First-principles data

- NaAgCl2 in P4/mmm, 1 + 1 superlattice: BLYP K0 29 GPa
- chalcopyrite AlAgSe2: PBE0+D3(BJ)-ATM calculated VBM–CBM gap 2.81 eV; vs expt.: band gap = 2.55 eV (chalcopyrite)
- 1T-NiTe2 in P-3m1: MACE-MPA-0 (machine-learned potential) volume per atom 23.4 Å3/atom; vs expt.: volume = 22.94 Å³/atom (diffraction)
- MoVTeSSe2 in P3m1, 1 + 1 superlattice: DFT-LDA calculated VBM–CBM gap 0.00 eV
- B2TaNbO8 in Pmma, 2/2 superlattice: GGA-PBEsol (remark: doubtful) average electron effective mass 2.50 mₑ
- Sn2TeSSe2 in Cm, 1/1 superlattice: PBE+D3(BJ) E_form -0.31 eV atom⁻¹
- AlGaNi2 in P4/mmm: WC DOS near EF (about ±0.4 eV) 0.449 states/eV per atom
- PdNiSTe in P3m1: rSCAN DOS near EF (about ±0.4 eV) 0.553 states/eV per atom
- BiPd2Co2SbAs2 in Pmm2, 2/2 superlattice: PET-OMat-S (machine-learned potential) volume per atom 18.0 Å3/atom
- Pd2GeSi in Pmc21: r2SCAN meta-GGA E_form -0.46 eV atom⁻¹
- SnCsIClBr in Pmmm, 3/3 superlattice: r2SCAN meta-GGA (remark: doubtful: the k-mesh, or the interpolation on it, may be too coarse) volume per atom 40.8 Å3/atom
- WTaN2 in P3m1: PET-OMat-S (machine-learned potential) volume per atom 12.6 Å3/atom
- PbAuO2 in P63/mmc: rev-vdW-DF2 DOS near EF (about ±0.4 eV) 0.352 states/eV per atom
- Cd2Mn2AsPI2 in P3m1, 1/1 superlattice: GGA-PBE E_form -0.06 eV atom⁻¹
- α-Ti: GGA-PBEsol DOS near EF (about ±0.4 eV) 1.207 states/eV per atom, ħω_p (directional average) 3.952 eV, in-plane Drude plasma frequency 3.900 eV, c-axis unscreened plasma energy 4.055 eV, ρ0λ averaged over transport directions 11.34 10⁻¹⁶ Ω m², basal-plane resistivity scaling figure of merit (ρ0λ) 12.45 10⁻¹⁶ Ω m²; vs expt.: plasma energy = 2.52 eV (Drude fit by eye to infrared optical constants)
- TaS2, sheet, two layers, parallel, S over Ta: r2SCAN+D3(BJ) DOS near EF (about ±0.2 eV) 0.508 states/eV per atom, bilayer binding energy 0.419 J/m²
- NiFeB2 in Pmn21: SevenNet-0 (machine-learned potential) E_form -0.33 eV atom⁻¹
- GaAlIn2SSe3 in P3m1, 2/2 superlattice: PET-OMat-S+D3(BJ) (machine-learned potential) volume per atom 25.9 Å3/atom
- GaInNAs in P3m1: GGA-PBE volume per atom 19.7 Å3/atom
- WSSe, 2D sheet: HSE06 hybrid DFT calculated VBM–CBM gap 2.33 eV
- MoTe2, 2D sheet, bilayer, 180° twist, Te on top of Mo: HSE06 hybrid DFT ionisation energy 5.15 eV
- ZnCd3TeSSe2 in Pm, 2/2 superlattice: GGA-PBE (remark: doubtful: the cells may differ in a second way, such as a distortion that only some of them made, so their differences needn't come from the stated change) average electron effective mass 0.08 mₑ
- SrPdPt in P-4m2, 2 + 2 superlattice: vdW-DF2 DOS near EF (about ±0.4 eV) 0.497 states/eV per atom
- Ni4PtPdFe2 in Pm, 2/2 superlattice: EAM (force field) K0 164 GPa